Calculated properties

| formula | symmetry | system | theory | remark | result | experiment |
|---|---|---|---|---|---|---|
| Ba<sub>2</sub>Sr<sub>2</sub>Cd<sub>4</sub>Si<sub>3</sub>Ge | I4mm, tetragonal | - | r2SCAN+SOC | - | volume 27 Å³ per atom | - |
| Sn<sub>8</sub>Si<sub>7</sub>C | R3m, rhombohedral | - | r²SCAN | without LO-TO splitting | highest zone-center phonon 549 cm⁻¹ | - |
| CaHfAu2 | P4/mmm | - | r²SCAN | - | formation energy -0.6 eV per atom | - |
| CdPt<sub>2</sub>Si<sub>2</sub> | C2/m, monoclinic | with the lattice vectors of MgPt<sub>2</sub>Si<sub>2</sub> | LDA | - | density of states within about 0.2 eV of the Fermi level 0.331 states/eV per atom | - |
| L12 FePt<sub>3</sub> | Pm-3m, cubic | - | r²SCAN | not the ground state | density of states within about 0.2 eV of the Fermi level 0.718 states/eV per atom; mean Fermi velocity 4.292 10⁵ m/s; spin polarisation near the Fermi level -24.30 %; largest spin moment on one atom 3.575 μB | ordered moment 3.3 μB (Cu3Au type, for Fe, 0 K, saturation moment) |
| Mg<sub>2</sub>CdZnSe<sub>4</sub> | Pmm2, orthorhombic | - | r²SCAN | - | density 4.338 g/cm³; mean distance to the nearest neighbour 2.526 Å; lattice constant a 4.180 Å; lattice constant b 8.410 Å; lattice constant c 5.905 Å; mean distance from Se to its 4 nearest neighbours 2.566 Å | - |
| VWSe<sub>3</sub>Te | P3m1, trigonal | - | r2SCAN+D3(BJ)-ATM | - | largest spin moment on one atom 1.062 μB | - |
| W<sub>2</sub>MoB<sub>2</sub> | P4/mbm, tetragonal | - | PBEsol | - | lowest optical phonon at the zone centre (negative if imaginary) 110.4 cm⁻¹; resistivity from phonons at 300 K (in the basal plane) 17.23 μΩ cm; resistivity from phonons at 300 K (along c) 27.30 μΩ cm; electron-phonon coupling constant λ 0.594; electrons' mean free path at 300 K 5.356 nm | - |
| Ga3AlN2Sb2 | Cm | - | r²SCAN | - | mean distance from the Sb site to its 4 nearest neighbours 2.872 Å | - |
| BaTiAsPS<sub>8</sub> | P3, trigonal | - | HSE06 | - | calculated band gap 1.5 eV | - |
| Th<sub>2</sub>N<sub>2</sub>Se | P-3m1, trigonal | uniaxially strained by +2% along [1-100] | HSE06 | - | calculated smallest direct gap 2.451 eV | - |
| MgTiRuIr | F-43m, cubic | - | PET-MAD-S 1.6 (machine-learned potential) | - | longitudinal speed of sound in a polycrystal 5.286 km/s; transverse speed of sound in a polycrystal 2.932 km/s; elastic Debye temperature 398.9 K | - |
| InBiS<sub>4</sub> | P2/c, monoclinic | - | HISS | - | calculated smallest direct gap 0.912 eV; hole mass (harmonic mean over directions) 0.241 m_e | - |
| Na2HfSO6 | R-3 | - | HSE06 | - | density 5.856 g/cm³; mean distance to the nearest neighbour 1.849 Å; lattice constant a 5.210 Å; lattice constant c 12.76 Å; mean distance from the S site to its 6 nearest neighbours 1.653 Å | - |
| defect chalcopyrite MnGa<sub>2</sub>Se<sub>4</sub> | - | -2.4% equibiaxial strain in (001) | v2-sregTM | - | largest spin moment on one atom 4.291 μB | unstrained MnGa2Se4 (I-4): ordered moment 4.8 μB (for Mn, neutron powder diffraction at 4.2 and 3 K) |
| CaGa6 | P4/mmm | - | PBEsol | - | lowest optical phonon at the zone centre (negative if imaginary) -40.34 cm⁻¹ | - |
| V<sub>2</sub>SiMoC<sub>4</sub> | P3m1, trigonal | - | r²SCAN | - | density of states within about 0.2 eV of the Fermi level 0.499 states/eV per atom | - |
| Sc<sub>3</sub>Al<sub>2</sub>GaN<sub>6</sub> | P3m1, trigonal | - | r²SCAN | - | electron effective mass 0.29 electron masses | - |
| Co<sub>2</sub>IrAl<sub>3</sub> | P4/mmm, tetragonal | - | r²SCAN | - | formation energy -0.7 eV per atom | - |
| ordered Cd<sub>0.5</sub>Zn<sub>0.5</sub>Se | Pmc2<sub>1</sub>, orthorhombic | - | HSE06 | - | calculated smallest direct gap 1.823 eV | Cd0.5Zn0.5Se (alloy, F-43m): band gap 2.1 eV (experimental value quoted from Adachi's 2009 compilation) |
| Pt2Mo-type VNi<sub>2</sub> | Immm, orthorhombic | - | HSE06 | - | lowest optical phonon at the zone centre (negative if imaginary) 183.6 cm⁻¹ | - |
| Be<sub>2</sub>PN<sub>3</sub> | Cmc2<sub>1</sub>, orthorhombic | - | vdW-DF3-opt2 | - | electron effective mass 0.58 electron masses | - |
| GeTe | Cmcm | - | HISS+SOC | - | density of states within about 0.2 eV of the Fermi level 0.107 states/eV per atom | - |
| Mn<sub>4</sub>Ni<sub>4</sub>BiSb<sub>3</sub> | P-43m, cubic | - | AM05 | doubtful | spin polarisation near the Fermi level 56.96 % | - |